Computed values

Experimentally, P2O3 (P21/m) has a volume of 16.60 Å³/atom (diffraction).
Q: What does PBE+D3(BJ) give for P2O3 (Pccn)?
A: The atomic volume is 14.3 Å^3/atom.

Q: What does DFT-PBEsol give for BaSrTiSnO6 (Pmmm)?
A: The atomic volume is 13.0 Å^3/atom.

Task: estimate the DFT (LDA) result for TaBiI (P3m1).
Answer: density of states within about 0.2 eV of the Fermi energy 0.748 states/eV per atom and average electron speed at the Fermi level 3.889 10⁵ m/s

Q: What does DFT-PBE give for a two-dimensional crystal of HfSnSe4?
A: The vacuum work function is 5.87 eV.

Task: estimate the MACE-MPA-0 (machine-learned potential) result for CaBrCl (P2/m) (+2.4% biaxial strain in the (001) plane).
Answer: atomic volume 32.1 Å^3/atom

Task: estimate the HSE06@PBE result for monoclinic Ga4Al2SbPAs4 (C2) (under biaxial strain of +2% in the (001) plane).
Answer: theoretical energy band gap 1.11 eV

Q: What does MACE-MPA-0 (machine-learned potential) give for orthorhombic Mo7CrN8 (Pmm2)?
A: The atomic volume is 9.8 Å^3/atom.

Q: What does MACE-MPA-0 (machine-learned potential) give for orthorhombic Ba2TiPbO6 (Amm2) (under +2.25% shear between [001] and [010])?
A: The strain energy per atom is 0.821 meV atom⁻¹ and the shear stress component is 0.765 GPa.

Task: estimate the DFT-PBE result for monoclinic Ta2VMn (P2/m).
Answer: atomic volume 15.3 Å^3/atom

Q: What does DFT-PBEsol give for tetragonal ReMoO6 (P42_12)?
A: The formation energy is -1.82 eV atom⁻¹.

Task: estimate the DFT-PBEsol result for orthorhombic BaSnTi2O6 (Amm2).
Answer: formation energy -2.80 eV atom⁻¹

Q: What does DFT-PBEsol give for trigonal Co2ZrSi6 (P-3m1) (+2% biaxial strain in (11-20), no Poisson relaxation)?
A: The theoretical energy band gap is 0.00 eV.

Q: What does DFT (LDA) give for tetragonal KLaTi2O6 (P4/mmm) (under uniaxial strain of +3% in the [100] direction)?
A: The atomic volume is 11.7 Å^3/atom.

Q: What does optB88-vdW give for AsTaF8 (Cmmm) (remark: doubtful: the result may have an error that comes from the set-up or the analysis)?
A: The conduction-band effective mass is 3.15 m0.

Experimentally, CaTiO3 (orthorhombic perovskite, Pnma) at ambient pressure has a smallest direct gap of 3.5 eV (Gamma-Gamma, approximate).
Task: estimate the r²SCANh result for cubic CaTiO3 (at p = 1.5 GPa).
Answer: theoretical min. direct gap 3.683 eV

Q: What does PET-OMat-S (machine-learned potential) give for rhombohedral AlTaCSi (R3m)?
A: The atomic volume is 13.4 Å^3/atom.

Q: What does PET-OMat-S (machine-learned potential) give for trigonal W2MoCrN4 (P3m1)?
A: The C44 is 165.4 GPa, the Poisson's ratio (Hill) is 0.254, the polycrystalline longitudinal elastic wave velocity vl is 6.710 km/s, the polycrystalline transverse sound velocity is 3.853 km/s and the Debye temperature from elastic constants is 595.0 K.

Task: estimate the DFT-PBEsol result for Mg2STe (P4/mmm) (at 8 GPa).
Answer: conduction-band effective mass 0.27 m0

Task: estimate the GFN1-xTB (tight binding) result for monoclinic ordered Sn0.125Si0.875 (Pm) (under biaxial strain of +0.5% in the (001) plane).
Answer: strain energy per atom 0.544 meV atom⁻¹ and mean in-plane normal stress in the tension-positive convention 0.781 GPa

Q: What does rev-vdW-DF2 give for orthorhombic ordered Sn0.5Ge0.5S (Pmc2_1)?
A: The theoretical density is 4.665 g/cm^3, the avg. NN distance rNN is 2.499 Å, the lattice parameter a is 3.841 Å, the unit-cell edge length b is 4.336 Å, the unit-cell parameter c is 10.92 Å and the ⟨dNN⟩ (S site, 3-fold coordination) is 2.577 Å.

Measurements on unstrained NiSi2 (Fm-3m) find a volume of 13.17 Å³/atom (diffraction).
Q: What does DFT-r2SCAN give for cubic NiSi2 (Fm-3m) (under uniaxial strain of -1.5% in the [001] direction)?
A: The atomic volume is 12.9 Å^3/atom.

Task: estimate the r²SCAN+D3(BJ)-ATM result for spinel Y2CdS4 (Fd-3m) (at p = 1.5 GPa) (remark: without LO-TO splitting).
Answer: highest Γ-point phonon frequency 351 cm^-1

Task: estimate the DFT-r2SCAN result for SrCaHf2O6 (I-42m) (-3.6% biaxial strain in the (001) plane, other dimensions held).
Answer: avg. NN distance rNN 2.120 Å, minimum first-shell coordination distance d_min of Hf 2.022 Å and longest Hf–neighbour distance in the first coordination sphere 2.063 Å

Task: estimate the DFT-PBE result for tetragonal ordered Hf0.5Zr0.5GeO4 (I-4) (under biaxial strain of +2% in the (001) plane).
Answer: atomic volume 10.9 Å^3/atom

Q: What does PBE+U give for orthorhombic Sr2NiGaO5 (Ima2)?
A: The magnetic moment is 0.11 Bohr magnetons per atom.

Task: estimate the TPSS result for ZrTiSi2 (P21/m).
Answer: density of states within about 0.2 eV of the Fermi energy 0.296 states/eV per atom

Task: estimate the MACE-MPA-0 (machine-learned potential) result for orthorhombic WO3 (Cmcm) (under uniaxial strain of -3% in the [100] direction) (remark: without LO-TO splitting).
Answer: highest Γ-point phonon frequency 862 cm^-1

When unstrained GaP (zincblende, F-43m) is measured, the smallest direct gap is 2.8 eV (0 K).
Task: estimate the PBEsol+D3 result for 3C-GaP (under biaxial strain of -1.2% in the (001) plane).
Answer: theoretical min. direct gap 1.645 eV

Task: estimate the DFT-r2SCAN result for B2 ZnEr (Pm-3m).
Answer: atomic volume 21.8 Å^3/atom

Q: What does WC give for hexagonal ordered BiIn0.5Ga0.5O3 (P-6m2)?
A: The atomic volume is 14.7 Å^3/atom.

Task: estimate the DFT-PBE result for PtPdAuIn (Pmm2) (+0.5% biaxial strain in the (001) plane).
Answer: theoretical energy band gap 0.00 eV

Q: What does DFT (LDA) give for YGe2TaO6 (Fm-3m)?
A: The formation energy is -2.22 eV atom⁻¹.